Experimentally, SiC (R3m) has a volume of 10.34 Å³/atom (27-layer polytype, diffraction). With PET-MAD-S 1.6 (machine-learned potential), we obtain for 27R-SiC in R3m a mean atomic volume of 10.4 Å³ per atom.
With HSE06@PBE, we obtain for HfZrO4 in Pc (-1.6% biaxial strain in the (001) plane) a calculated minimum direct energy gap of 6.211 eV.
With AM05, we obtain for Co2NCl in P3m1 a calculated VBM–CBM gap of 0.00 eV.
With vdW-DF-cx, we obtain for BaMgAsF in P4/nmm a heat of formation of -2.25 eV atom⁻¹.
Calculations on InGa3Al2N6 in Pm (-1% uniaxial strain along [010]) with DFT-r2SCAN yield an elastic strain energy of 1.059 meV atom⁻¹ and a uniaxial tensile stress (negative in compression) of -2.789 GPa.
With DFT-PBEsol, we obtain for BaCdAsF in P4/nmm (+2% uniaxial strain along [001]) a mean atomic volume of 22.8 Å³ per atom.
Calculations on ZrGeTe$_4$ in Cmc2$_1$ with rev-vdW-DF2 yield a calculated minimum direct energy gap of 0.263 eV.
With DFT-PBE, we obtain for WReO6 in P4/mmm (-2.4% biaxial strain in the (001) plane) a D(E) averaged from about 0.2 eV below to about 0.2 eV above E$_F$ of 0.164 states/eV per atom, an elastic strain energy of 35.44 meV atom⁻¹ and an average in-plane stress (tensile positive) of -18.10 GPa.
Calculations on InAlSb$_2$ in P$\bar{4}$m2 with DFT-PBE yield a unit-cell parameter a of 4.541 Å, a c lattice constant of 6.419 Å, a density of 4.833 g/cm³, a mean nearest-neighbour distance of 2.749 Å, a shortest center-to-vertex distance in the Al coordination polyhedron of 2.717 Å and a d$_{max}$ from Al to its first coordination shell of 2.717 Å.
With PBE+D3, we obtain for Mg$_2$GePBr$_3$ in P4/mmm a heat of formation of -0.92 eV atom⁻¹.
With PET-OMat-S (machine-learned potential), we obtain for cubic Ca$_2$Ge a speed of sound (longitudinal, polycrystalline) of 4.798 km s⁻¹, an aggregate shear-wave velocity V$_S$ of 2.854 km s⁻¹ and an elastic-constant Debye temperature T$_D$ of 298.8 K.
Calculations on HfZrGe$_2$O$_8$ in I$\bar{4}$m2 with DFT-PBEsol yield a directional harmonic mean hole mass ⟨1/m$_h$*⟩⁻¹ of 2.330 m_0.
Calculations on a 2D sheet of HfVS$_4$ with DFT-PBEsol yield a net magnetization of 0.17 Bohr magnetons per atom.
Calculations on CoPdSbAs in Pmm2 (+2.4% biaxial strain in the (001) plane, other dimensions held) with DFT-r2SCAN (remark: doubtful) yield an elastic strain energy of 17.27 meV atom⁻¹.
With PBEsol+D3, we obtain for Ba$_3$PbF$_8$ in Pm$\bar{3}$m a heat of formation of -3.82 eV atom⁻¹.
Calculations on RuCoBr$_6$ in P$\bar{3}$1m with r2SCAN+rVV10 yield a net magnetization of 0.57 Bohr magnetons per atom.
Measurements on unstrained CdCl2 (R-3m) find a band gap of 6.4 eV (single crystal, near-normal-incidence reflectance). Calculations on CdCl$_2$ in R$\bar{3}$m (+4.5% shear strain between [0001] and [1-100]) with DFT (LDA) yield a calculated minimum direct energy gap of 3.538 eV.
With MACE-MPA-0 (machine-learned potential), we obtain for PtCuIn in F-43m a lowest optical-branch frequency at the BZ center (negative for an imaginary mode) of 101.2 cm⁻¹.
With rSCAN, we obtain for a 2D sheet of Ni$_2$SeTe (+2.4% uniaxial strain along a shortest lattice vector) a D(E) averaged from about 0.2 eV below to about 0.2 eV above E$_F$ of 0.849 states/eV per atom.
With DFT-PBE, we obtain for Ba$_2$Sb$_2$O$_5$ in P2$_1$/c (+2% biaxial strain in the (001) plane) an elastic strain energy of 5.168 meV atom⁻¹ and an average in-plane stress (tensile positive) of 2.309 GPa.
With DFT-HSE06, we obtain for MnSbO3 in C2/c (spins ferromagnetic) a highest spin moment of any atom of 3.917 μB.
With GFN1-xTB (tight binding), we obtain for Co$_4$GeSi$_3$ in R3 (-1% biaxial strain in the (10-10) plane) a mean atomic volume of 11.5 Å³ per atom.
Calculations on TiMoN2 in P-3m1 (at 15 GPa) with LAK yield a D(E) averaged from about 0.2 eV below to about 0.2 eV above E$_F$ of 0.302 states/eV per atom.
With PW91, we obtain for Zr2MoWSi8 in C222 a D(E) averaged from about 0.4 eV below to about 0.4 eV above E$_F$ of 0.312 states/eV per atom.